Simulation summary

According to PBEsol, HfMoSi5W2 (Cm, No. 8) has an electronic DOS in a window of about ±0.2 eV centered on the Fermi energy of 0.080 states/eV per atom.
According to rev-vdW-DF2, Ge4S2SeTe (Pm) (+1% biaxial strain in the (001) plane) has a lattice constant a of 4.330 angstrom, a lattice constant b of 3.950 angstrom, a c-axis lattice parameter of 11.39 angstrom, a mass per unit volume of 4.862 g/cm3, an average nearest-neighbour interatomic distance of 2.532 angstrom and a distance from tellurium to the closest atom in its first coordination shell of 2.798 angstrom.
According to r2SCAN+D3(BJ), Br6CsGe2Na (Pm, No. 6) has an average electron effective mass of 0.58 m0.
At the PBEsol level, Cd2Mg2S3Te (P3m1) shows a harmonic mean of the directional hole effective masses of 0.288 m0.
At the MACE-MPA-0 (machine-learned potential) level, CdTe2Zn (Pmn21, No. 31) ((001) in-plane biaxial strain of +2%, no out-of-plane cell relaxation) shows an E_strain of 7.597 meV atom⁻¹ and a half-trace of the in-plane stress tensor (compression negative) of 1.750 GPa.
According to r²SCAN, Si4TiW (Amm2, No. 38) (uniaxially strained by -2.4% along [001]) has an average volume per atom of 13.8 Å3/atom.
At the r²SCAN level, h-magnesium oxide (under an applied pressure of 4 GPa) shows an average volume per atom of 10.7 Å3/atom. Experiment gives MgO (Fm-3m) at ambient pressure a volume of 9.34 Å³/atom (300 K, diffraction).
At the LDA level, HfTi2VO8 (P2) (+2% uniaxial strain along [010]) shows a net spin moment of 0.08 μ_B/atom.